DFT results

Q: What does r2SCANh give for Mg8Cd7ZnO16 in P-1?
A: The magnetic moment is 0.00 μB/atom.

Q: What does r2SCAN give for Ba2Mg6Si3 in #12?
A: The bulk modulus is 33 GPa.

Task: estimate the r2SCAN+rVV10 result for Sc2CuSe in #63.
Answer: bulk modulus 92 GPa

Task: estimate the r2SCAN+rVV10 result for KTl2BSe3 in #11.
Answer: magnetic moment 0.00 μB/atom

Task: estimate the r2SCAN+U (on a learned potential's structures, which DFT didn't relax again where its forces were small, with any size correction from that potential's own relaxations) result for ZnNiGeO4 in P4122.
Answer: migration barrier for O by vacancies in all three directions 1.58 eV

Q: What does the study of doping limits (r2SCAN+rVV10, against HSE06's band edges) give for Ba3Sn2 in P43212?
A: The n-type doping limit below the conduction-band bottom is -0.22 eV and the p-type doping limit above the valence-band top is -0.42 eV.

Task: estimate the r2SCAN+rVV10 result for NaAlI4 (sodium aluminum iodide) in #62.
Answer: volume 39.6 Å³/atom
Experiment gives NaAlI4 (Pnma) a volume of 41.29 Å³/atom (diffraction).

Task: estimate the r2SCAN result for W3Re (2 1 1) in #223.
Answer: work function 4.59 eV

Task: estimate the G₀W₀@r2SCAN (with r2SCAN's spin-orbit coupling added) result for LiZn2AlSe4 in I-42m.
Answer: calculated least direct gap by G0W0 with spin-orbit coupling 3.55 eV and calculated excess of the least direct gap over the band gap by G0W0 with spin-orbit coupling 0.00 eV

Task: estimate the r2SCAN result for AgCdGaTe3 (0 1 0) in #8.
Answer: ionization potential 5.34 eV

Q: What does r2SCAN+rVV10 give for Ag3Hg2In3Se8 in #81?
A: The density is 6.32 g/cm³, the energy above competing phases is 8 meV/atom and the cohesive energy is 2.96 eV/atom.

Q: What does r2SCAN give for monoclinic InGaO3 in #12?
A: The volume is 12.3 Å³/atom.
Measurements on InGaO3 (P63/mmc) find a volume of 11.42 Å³/atom (diffraction).